DFT results

| compound | symmetry | case | theory | result | lab value |
|---|---|---|---|---|---|
| MgCN₂ | R-3m, no. 166 | +2% axial strain in the [0001] direction | r²SCAN | a-axis lattice constant 3.238 Å; c lattice constant 14.41 Å; ρ 2.449 g/cm³; nearest-neighbor distance averaged over all atoms 1.473 Å; minimum first-shell distance around N 1.229 Å; maximum distance from N to its first-shell neighbors 1.229 Å | unstrained MgCN2 (R-3m): a = 3.273, c = 14.128 Å (powder X-ray diffraction) |
| cuprite Cu₂O | - | - | HSE06 | a-axis lattice constant 4.281 Å; ρ 6.055 g/cm³; nearest-neighbor distance averaged over all atoms 1.854 Å | a = 4.27 Å (cubic, 300 K), density 6.1 g/cm³ (Cu2O type, 293 K, X-ray density) |
| Hf₂SnGeO₈ | Cmm2, no. 35 | - | r²SCAN | a-axis lattice constant 6.656 Å; unit-cell edge length b 6.665 Å; c lattice constant 6.282 Å; ρ 8.060 g/cm³; nearest-neighbor distance averaged over all atoms 1.977 Å | - |
| YScAl₂N₄ | R3m, no. 160 | ε_biax = -0.8% in the (10-10) plane | r²SCAN | a-axis lattice constant 3.115 Å; c lattice constant 30.20 Å; ρ 4.819 g/cm³; nearest-neighbor distance averaged over all atoms 2.154 Å; minimum first-shell distance around Al 2.090 Å; maximum distance from Al to its first-shell neighbors 2.157 Å | - |
| MoAlB4 | P6/mmm | - | PBEsol | a-axis lattice constant 2.969 Å; c lattice constant 6.706 Å; ρ 5.390 g/cm³; nearest-neighbor distance averaged over all atoms 1.942 Å | - |
| Cu₂SiS₃ | Cmc2₁, no. 36 | - | HSE06 | a-axis lattice constant 11.01 Å; unit-cell edge length b 6.424 Å; c lattice constant 6.058 Å; ρ 3.896 g/cm³; nearest-neighbor distance averaged over all atoms 2.175 Å; minimum first-shell distance around Si 2.089 Å | a = 3.684, c = 6.004 Å (high-temperature form, 298 K, on the paper's own axes), density 3.81 g/cm³ (high-temperature form) |
| K₂Ba₂AsP | P-4m2, no. 115 | - | r²SCAN | a-axis lattice constant 5.459 Å; c lattice constant 7.724 Å; ρ 3.309 g/cm³; nearest-neighbor distance averaged over all atoms 3.330 Å | - |
| CsRbH₄N₂ | Pm, no. 6 | ε_biax = -1.5% in the (001) plane | r²SCAN | a-axis lattice constant 4.925 Å; unit-cell edge length b 4.037 Å; c lattice constant 6.623 Å; ρ 3.191 g/cm³; nearest-neighbor distance averaged over all atoms 1.508 Å; minimum first-shell distance around H 1.024 Å | - |